Simulation summary

## monoclinic N2OZr2 in P21/m, No. 11, neutral vacancy on the Zr sublattice (4-fold site), 40-atom cell
r2SCAN+rVV10 results
remark: doubtful: the moment doesn't fit the electron count, so bands are partly filled on this k-mesh
net μ_spin per cell: 3.333 μ_B
largest atomic spin magnetic moment: 0.682 μ_B

## monoclinic Co2Ru in C2/m, No. 12
r2SCAN results
theoretical electronic band gap: 0.0 eV

## ZrTiO4 in C2/m, (110) surface, 11.0 Å film
HSE06 results
theoretical electronic band gap: 4.9 eV
observed: bulk ZrTiO4 (alloy, Pbcn): band gap = 3.65 eV (diffuse reflectance at room temperature)

## trigonal C3NbTa2 in P-3m1, No. 164, neutral antisite Nb on the Ta sublattice, 24-atom cell, from the pure elements
PBEsol results
ΔE_f: 0.0 eV

## rhombohedral As3Mg2Sn2(11-20) surface in R3m, No. 160, 4.0 Å film
LDA results
work function: 4.9 eV

## Zr2N2S in P63/mmc
PBEsol results
cell parameter a: 3.593 Å
length of lattice vector c: 12.71 Å
observed: a = 3.611, c = 12.818 Å (diffraction)

## hexagonal AlInS3(10-10) surface in P63/mmc, No. 194, 6.8 Å film
LDA results
mean nearest-neighbor separation: 2.361 Å
film thickness (nucleus to nucleus): 5.539 Å
shortest nearest-neighbor distance: 2.223 Å

## tetragonal As4CZr4(100) surface in I4/mmm, No. 139, 4.6 Å film
PBE results
ionization potential: 4.3 eV

## CaF2-type NiSi2(110) surface, 3.8 Å film
revPBE results
remark: doubtful
density of states within about 0.2 eV of the Fermi energy: 0.274 states/eV per atom

## InVSe4 in P2/m
PBE+D3(BJ) results
cell parameter a: 5.621 Å
unit-cell edge length b: 3.491 Å
length of lattice vector c: 6.739 Å
volumetric mass density: 6.058 g cm⁻³
mean nearest-neighbor separation: 2.529 Å
lattice angle β of the conventional cell: 93.29 °

## orthorhombic N3Sc2Y(010) surface in Immm, No. 71, 9.3 Å film
PBE results
electron affinity χ: 3.2 eV

## tetragonal Au2HgSiTe4 in I-42m, No. 121
PET-OMAD-S (machine-learned potential) results
heat of formation: 0.0 eV per atom

## orthorhombic AsClK2Na2 in Pmn21, No. 31
PBEsol results
VRH shear modulus G: 6.62 GPa
isotropic Young's modulus in the Voigt–Reuss–Hill (VRH) scheme: 17.05 GPa
max. Γ phonon freq. (computed cell): 195.0 cm⁻¹
Poisson's ratio ν_H in the Hill approximation: 0.288
longitudinal acoustic velocity (polycrystalline average): 3.178 km/s
polycrystalline transverse sound velocity: 1.734 km/s

## In4AlAs2P2Sb in C2
PBE+D3(BJ) results
average volume per atom: 27 A^3/atom

## AlIn3N2P2 in Cm
PBE results
heat of formation: -0.1 eV per atom

## wurtzite-derived N2SiZn(100) surface, 5.2 Å film
PBEsol results
mean nearest-neighbor separation: 1.719 Å
film thickness (nucleus to nucleus): 3.652 Å
shortest nearest-neighbor distance: 1.654 Å

## MoAsP in Cm
LAK results
remark: doubtful: it includes the strain energy of another functional's geometry
heat of formation: -0.2 eV per atom

## BaSnS2 in P21/c, La substituting for Ba, 1 in 8
r2SCAN results
theoretical widest DOS gap near the Fermi level E_F: 1.570 eV
theoretical highest occupied to lowest unoccupied eigenvalue gap: 0.000 eV
observed: undoped BaSnS2 (monoclinic, P21/c): band gap = 2.4 eV

## α-OPb
LDA results
heat of formation: -1.2 eV per atom
observed: formation enthalpy = -1.12 eV/atom (litharge, 298 K)

## MoSSe in P-3m1, sheet, 2 layers
SCAN results
theoretical electronic band gap: 1.4 eV
observed: MoSSe (P3m1): optical gap = 1.68 eV (film, 1 layer, photoluminescence)

## TiWN in P31m
PBE results
cell parameter a: 5.139 Å
length of lattice vector c: 4.807 Å

## Na2TaNbO6 in R3
SevenNet-0 (machine-learned potential) results
heat of formation: -2.6 eV per atom

## orthorhombic GeO4Si in C2221, No. 20
vdW-DF-cx results
remark: doubtful: it includes the strain energy of another functional's geometry
heat of formation: -2.1 eV per atom

## orthorhombic LaO4Sb(010) surface in Pbcn, No. 60, 6.5 Å film
HSE06@PBE results
electron affinity χ: 2.2 eV

## monoclinic MnNbSi2 in P21, No. 4
PBEsol results
cell parameter a: 4.751 Å
unit-cell edge length b: 4.806 Å
length of lattice vector c: 4.772 Å
volumetric mass density: 6.223 g cm⁻³
mean nearest-neighbor separation: 2.383 Å
lattice angle β of the conventional cell: 91.89 °

## H2FeSO5 in C2/c, N substituting for O (4-fold site), 1 in 20
LDA results
energy of substitution: 2.4 eV

## wurtzite InP(10-10) surface, 3.6 Å film
PBE results
theoretical smallest valence-to-conduction band gap at the same k-point: 1.682 eV
observed: InP (P63mc): band gap = 1.42 eV (nanostructure, 300 K, photoluminescence)

## rhombohedral GeS(11-20) surface in R3m, No. 160, 3.8 Å film
PBEsol results
mean nearest-neighbor separation: 2.441 Å
film thickness (nucleus to nucleus): 1.851 Å
shortest nearest-neighbor distance: 2.441 Å

## orthorhombic C4RuSc3(100) surface in Immm, No. 71, 4.9 Å film
r2SCAN results
density of states within about 0.2 eV of the Fermi energy: 0.686 states/eV per atom

## Mn8Ru4SiGe3 in P-43m
PBEsol results
remark: doubtful
heat of formation: -0.2 eV per atom

## trigonal Al3BGa3In2N12Sc3 in P3, No. 143
PET-OMat-S (machine-learned potential) results
incompressibility: 159 GPa

## PdAuSn8 in C222, (100) surface, 9.9 Å film
PBE results
density of states within about 0.2 eV of the Fermi energy: 0.472 states/eV per atom